Simulation summary

* tetragonal TbPdAl₅ (P4/mmm, tetragonal): LDA+U volume 17.6 Å^3/atom
* trigonal Nb₂Mo₂CN₃ (P3m1, trigonal): r²SCAN volume 10.6 Å^3/atom
* rhombohedral CsKInBi (R3m, rhombohedral): HSE12 volume 45.0 Å^3/atom
* orthorhombic SbGa₂NAs₂ (Imm2, orthorhombic): GAM volume 22.5 Å^3/atom
* Ti4InO3 (P63/mmc): GGA-PBEsol volume 11.7 Å^3/atom
* purple plague (AuAl₂), biaxial ε∥ = -2%, (111) plane: BEEF-vdW volume 18.4 Å^3/atom [experiment: unstrained AuAl2 (Fm-3m): volume 18.00 Å³/atom (diffraction)]
* trigonal Tl₂PuCl₆ (P3̄m1, trigonal): r²SCAN volume 29.9 Å^3/atom
* SnAg3Au3In5 (P3m1): r²SCAN volume 22.7 Å^3/atom
* hcp Co (P6₃/mmc, hexagonal): SevenNet-0 (machine-learned potential) volume 10.8 Å^3/atom [experiment: volume 11.07 Å³/atom (diffraction)]
* Ga2SbP (Pmc21): GGA-PBEsol volume 24.0 Å^3/atom
* RbK2Cu3Sb2 (R-3m): r²SCAN volume 28.9 Å^3/atom
* triclinic C₁₀H₁₀Cl₂HgN₆O₂ (P1̄, triclinic), at 1.5 gigapascals: optPBE-vdW volume 10.5 Å^3/atom [experiment: C10H10Cl2HgN6O2 (P-1) at ambient pressure: volume 11.54 Å³/atom (298 K, diffraction)]
* Au4In3Sn2Sb (P3m1): GGA-PBEsol volume 23.3 Å^3/atom
* tetragonal CClP (I4mm, tetragonal), at 1.5 gigapascals: PBEsol+D3(BJ) volume 24.2 Å^3/atom
* cubic Co₄CuSe₈ (F4̄3m, cubic), biaxial ε∥ = -0.5%, (111) plane: PET-OMat-S (machine-learned potential) volume 18.9 Å^3/atom
* Ni2Cu7 (P-31m): EAM (force field) volume 11.6 Å^3/atom
* tetragonal PbSnSe₃ (P4/mbm, tetragonal): MACE-MPA-0 (machine-learned potential) volume 28.6 Å^3/atom
* orthorhombic MoRh₂Pt (Pmm2, orthorhombic), ε_[010] = +2.25%, uniaxial: vdW-DF-C09 volume 14.5 Å^3/atom
* cubic VNi (Pm3̄m, cubic): DFT-LDA (remark: doubtful) volume 11.5 Å^3/atom
* hexagonal TiPt₂CoGe₂ (P6̄m2, hexagonal), at 9 gigapascals: r²SCAN (remark: doubtful) volume 14.0 Å^3/atom
* Cr2Ru (Fd-3m), at 3 GPa: GGA-PBEsol volume 11.8 Å^3/atom
* tetragonal Cu₂SnP₂ (I4̄2d, tetragonal): r²SCAN volume 18.2 Å^3/atom
* orthorhombic TiMn₂B₄ (Immm, orthorhombic): r²SCAN volume 8.5 Å^3/atom
* orthorhombic Ta₃VNi₂ (Fmm2, orthorhombic): HSE volume 14.7 Å^3/atom